GGA-PBEsol predicts that Cu3PSe4 (space group P-43m) (-0.5% isotropic strain within the (001) plane) has a mean density of states in a window of roughly ±0.2 eV centred on E_F of 0.327 states/eV per atom, an E(ε) − E(0) of 0.205 meV per atom and a mean biaxial stress (tension positive) of -0.350 GPa.
r2SCANh gives Li2ZnBr4 (space group I-4) a V/N of 27 Å^3/atom. Measurements on Li2ZnBr4 (Pnma) find a volume of 24.79 Å³/atom (diffraction).
GGA-PBEsol gives Ba2LaTaO6 (space group R-3) a lowest zone-center optical phonon frequency (negative if imaginary) of 31.53 cm-1.
LAK predicts that the yttrium scandium indium nitride YScIn2N4 (space group Pmm2) has an electron effective mass of 0.27 m₀.